DFT results

| Compound | Theory | Poisson's ratio (Hill) | Longitudinal sound velocity v$_l$ (polycrystalline) [km/s] | Isotropic aggregate V$_S$ [km/s] | θ$_D$ from the mean sound velocity [K] | lab value |
|---|---|---|---|---|---|---|
| face-centered cubic Pb | DFT-LDA | 0.386 | 2.418 | 1.042 | 114.1 | Poisson's ratio 0.44 (cast), longitudinal speed of sound 2160 m/s (298 K, annealed), transverse speed of sound 700 m/s (rolled), Debye temperature 105 K (compiled low-temperature limit) |